1. trigonal Be3Hg2ZnTe6 [P3m1, No. 156]: MS0 cell volume per atom 27.2 Å3/atom
2. cubic Sc6BCSn2 [Fm-3m, No. 225]: GGA-PBEsol cell volume per atom 18.8 Å3/atom
3. tetragonal Li2TlPO4 [I-42m, No. 121]: MACE-MPA-0 (machine-learned potential) bulk modulus B 53 GPa
4. scheelite-type YAsO4 [I4_1/a, No. 88]: LDA total (electronic + ionic) dielectric constant 12.7
5. rhombohedral Rh [R-3m, No. 166]: LDA lowest ω_opt(Γ) (< 0 if imaginary) 126.5 cm-1
6. cubic MgZrNi2 [Fm-3m, No. 225], +2.25% [001]/[110] shear strain: HSE computed energy band gap 0.00 eV
7. alpha-VIr [Cmmm, No. 65]: HSE12s cell volume per atom 13.3 Å3/atom [expt.: volume 13.67 Å³/atom (diffraction)]
8. trigonal GaAl2NP2 [P3m1, No. 156]: r2SCANh computed energy band gap 1.02 eV
9. monoclinic Sr2CaIn3Bi6 [C2/m, No. 12], +1.5% [001]/[010] shear strain: r²SCAN computed energy band gap 0.00 eV
10. cubic Ca3InO [Pm-3m, No. 221]: LDA+U lowest ω_opt(Γ) (< 0 if imaginary) 115.3 cm-1
11. tetragonal B2PAs [P-4m2, No. 115], uniaxial strain ε = -1.2% along [100]: LDA computed minimum direct band gap 1.214 eV
12. tetragonal Mg2NbPd3 [P4/mmm, No. 123], biaxial ε∥ = +2%, (100) plane: optB86b-vdW cell volume per atom 16.2 Å3/atom
13. tetragonal ordered Sn0.5Ge0.5P [I-42d, No. 122]: SevenNet-l3i5 (machine-learned potential) (remark: doubtful: it relaxed to a cell whose proportions differ from the given one's by over 8%) cell volume per atom 24.6 Å3/atom
14. monoclinic Zr2NbCN [C2, No. 5]: r2SCAN-L (remark: doubtful: it includes the strain energy of another functional's geometry) heat of formation -1.07 eV atom⁻¹
15. tetragonal Zr2GaSb3 [P-4m2, No. 115], +1.2% [100]/[001] shear strain: HSE N(E) within ~0.2 eV of EF 0.281 states/eV per atom, E(ε) − E(0) 0.711 meV/atom, σ_shear 0.841 GPa
16. trigonal Mg2BeCd3Te6 [P3m1, No. 156]: r²SCAN (remark: without LO-TO splitting) highest Γ-point phonon frequency 459 cm-1
17. tetragonal AlGe2Sb [I-42d, No. 122], biaxial ε∥ = +1.6%, (001) plane: HSE ε⊥ (normal to the (001) plane) -1.316 %
18. monoclinic Pb2Sb2O7 [C2/m, No. 12], same cell size and shape as Ca2Sb2O7: Hartree-Fock computed minimum direct band gap 9.241 eV
19. orthorhombic K4H3Br [Pmmm, No. 47]: r²SCAN heat of formation -0.70 eV atom⁻¹
20. Y3FeNi2 [P4/mmm]: MACE-MPA-0 (machine-learned potential) cell volume per atom 19.6 Å3/atom
21. AuCu4 [I4/m]: r2SCAN+rVV10 heat of formation -0.02 eV atom⁻¹
22. monoclinic MgHgZnSSe2 [Cc, No. 9]: GGA-PBEsol bulk modulus B 57 GPa
23. triclinic GaBrI2 [P-1, No. 2], at p = 2 GPa: r2SCAN+D3(BJ) computed minimum direct band gap 2.187 eV
24. tetragonal Hf2AgNi3Al2 [P-4m2, No. 115]: GGA-PBEsol N(E) within ~0.2 eV of EF 0.632 states/eV per atom